Simulation summary

We ran DFT (PBEsol) on Ni₃GeSi₂ (Pmm2) and found that its near-Fermi-level density of states (DOS, window half-width ≈ 0.4 eV) is 0.305 states/eV per atom.
We ran r2SCAN meta-GGA on PdCrO2 (C2/m) (+1.5% uniaxial strain along [010]) and found that its near-Fermi-level density of states (DOS, window half-width ≈ 0.4 eV) is 0.149 states/eV per atom and its maximum atom-resolved spin moment is 2.252 μB. Experimentally, PdCrO2 (R-3m) has an ordered moment of 2.2 μB (for Cr, at 2 K, by neutron diffraction, on a single crystal).